DFT results

r²SCAN+D3(BJ) predicts that AlBN2 (space group Pmm2) (at 1.5 GPa) has a me* of 0.46 m₀.
HSE06@PBE predicts that h-boron nitride (space group P6_3/mmc) (P63/mmc symmetry prior to optimization) has a calculated direct gap Eg,dir of 4.868 eV. In the lab, BN (hexagonal (layered), P63/mmc) shows a smallest direct gap of 6.42 eV (film, 300 K, photocurrent excitation spectroscopy).
DFT-PBEsol predicts that perovskite CaNiH3 has a ΔEf of -0.6 eV per atom.
DFT-PBEsol gives HfZr4VN6 (space group Pm) a ΔEf of -1.8 eV per atom.
PBE+D3(BJ) gives CdSnS3 (space group R3m) (+3% uniaxial strain along [1-100]) a mean transverse strain ε_trans of -1.006 %.
DFT-PBEsol gives ordered Si0.5Ge0.5 (space group Pmma) (applied [010]–[100] shear of +1.8%) (remark: without LO-TO splitting) a top zone-centre optical mode of 480 cm^-1. Experiment gives Si0.5Ge0.5 (diamond-type random alloy, Fd-3m) a highest zone-centre phonon of 490 cm⁻¹ (film, 300 K, Raman scattering).
SevenNet-0+D3(BJ) (machine-learned potential) gives Bi5AsSe4Te5 (space group P3m1) a ΔEf of -0.3 eV per atom.
non-SCC DFTB (tight binding) predicts that high quartz (silica) (-0.75% axial strain in the [1-100] direction) has a mean atomic volume of 13 Å^3/atom. In the lab, unstrained SiO2 (P6222) shows a volume of 13.23 Å³/atom (diffraction).
GW (G0W0@PBE) gives bismuth scandate (BiScO3) (space group P3m1) a calculated energy gap of 1.9 eV.
DFT-PBE gives a two-dimensional crystal of V2NiS5 a workfunction of 5.7 eV.
GFN1-xTB (tight binding) predicts that ordered Sn0.0625Si0.4375Ge0.5 (space group Pm) (-1% biaxial strain parallel to (100)) has a calculated energy gap of 0.0 eV.
DFT-PBEsol predicts that Ga12P6As3BiSb2 (space group P1) has a calculated energy gap of 0.0 eV.
r²SCAN+rVV10 predicts that SbVCl4I4 (space group Pmmm) has a magnetic moment per atom of 0.1 Bohr magnetons per atom.
DFT-PBEsol gives Rb2PbGeO4 (space group C2) a calculated energy gap of 2.6 eV.
optB88-vdW predicts that InGaNAs (space group Pmm2) (remark: doubtful: it includes the strain energy of another functional's geometry) has a ΔEf of 0.0 eV per atom.
PET-OMAD-S (machine-learned potential) predicts that Ga7AlP3As5 (space group Cm) has an isotropic shear modulus μ (Hill approximation) of 39.33 GPa, a polycrystalline Young's modulus (Hill) of 99.35 GPa, a Poisson's ratio from the Hill-averaged bulk and shear moduli of 0.263, a HV (empirical estimate) of 5.939 GPa, a longitudinal sound speed in the polycrystalline material of 5.104 km/s and a transverse sound velocity vt of the polycrystalline aggregate of 2.895 km/s.
DFT-PBEsol predicts that LaScS3 (space group Pnma) has a first-shell La bond distance (max.) of 3.300 Å.
MACE-MPA-0 (machine-learned potential) predicts that RhCo (space group P-6m2) has a ΔEf of 0.1 eV per atom.
PET-MAD-S 1.6 (machine-learned potential) predicts that BaSrPt10 (space group P6/mmm) (+2% biaxial strain in the (0001) plane) has a strain energy Es of 10.05 meV per atom and an avg. in-plane stress (+ = tension) of 4.083 GPa.
DFT (LDA) predicts that SrCaTi2O6 (space group P4/mmm) has a me* of 0.51 m₀.
DFT-PBE gives VMoN2 (space group R-3m) (remark: doubtful) a ΔEf of -0.5 eV per atom.
PBE+D3(BJ) predicts that HfPtSe4 (space group C2/m) (remark: doubtful) has an average DOS within approximately ±0.2 eV of the Fermi level of 0.139 states/eV per atom.
rev-vdW-DF2 gives Hf3N2O3 (space group Cmcm) (+1.5% axial strain in the [001] direction) a me* of 0.90 m₀.
DFT-PBEsol predicts that LiLaIn6 (space group P4/mmm) has a bulk modulus B0 of 50 GPa.